Task: estimate the LDA result for C10H10Cl2CdN6O2 in P-1 (remark: doubtful).
Answer: electron effective mass 4.51 electron masses

Task: estimate the MACE-MPA-0+D3(BJ) (machine-learned potential) result for La3Y2LuO9 in P3m1.
Answer: lowest optical phonon at the zone centre (negative if imaginary) 45.55 cm⁻¹

Task: estimate the MACE-MPA-0 (machine-learned potential) result for ScAl4N5 in Immm.
Answer: formation energy -1.3 eV per atom

Task: estimate the PBEsol result for theta-dinickel silicide.
Answer: volume 11 Å³ per atom
As measured, it has a volume of 10.51 Å³/atom (diffraction).

Q: What does MEAM (force field) give for Fe5CoNi in Cm ((100)-plane biaxial strain: -4.5%, cell clamped out of plane)?
A: The energy relative to the unstrained cell is 71.29 meV/atom and the mean in-plane stress, positive in tension is -24.57 GPa.

Q: What does PET-OMAD-S (machine-learned potential) give for InBPAs in R3m?
A: The elastic constant C11 is 155.0 GPa, the elastic constant C12 is 63.56 GPa, the elastic constant C13 is 20.94 GPa, the elastic constant C33 is 67.60 GPa and the elastic constant C44 is -28.93 GPa.

Q: What does ωB97X give for Cu4CoSn2S7 in C2 (remark: not the ground state)?
A: The magnetic moment is 0.2 μB per atom.

Q: What does MACE-MPA-0 (machine-learned potential) give for HgZn3S2Se2 in R3m?
A: The volume is 23 Å³ per atom.

Task: estimate the r2SCAN result for TaSi3C4 in Amm2 (at 6 GPa).
Answer: longest distance from Si to its first shell of neighbours 1.941 Å and change in volume -2.669 %

Task: estimate the GAM result for LiNbRuPb in F-43m.
Answer: lowest optical phonon at the zone centre (negative if imaginary) 163.7 cm⁻¹ and birefringence (extraordinary less ordinary index) 0.000

Q: What does optPBE-vdW give for Be2Zn3SSe4 in I-4m2?
A: The elastic Debye temperature is 331.8 K.

Q: What does SevenNet-0 (machine-learned potential) give for Mn2CoMg in F-43m (remark: not the ground state)?
A: The elastic constant C11 is 33.89 GPa, the elastic constant C12 is 44.75 GPa and the elastic constant C44 is 13.61 GPa.

Q: What does r2SCAN give for Ba3Ga2O6 in I4/mmm (20 GPa)?
A: The change in volume is -12.44 %.

Task: estimate the PBEsol result for Na2MgGeS4 in I-42m.
Answer: volume 20 Å³ per atom

Task: estimate the N12 result for TiNi2Pt in P4/mmm (-3% biaxial strain in the (001) plane) (remark: doubtful: the average over energy may be far from the value at the Fermi level itself, and can even change the other way).
Answer: density of states within about 0.2 eV of the Fermi level 0.315 states/eV per atom

Task: estimate the r2SCAN result for NiGeO2 in P1.
Answer: volume 12 Å³ per atom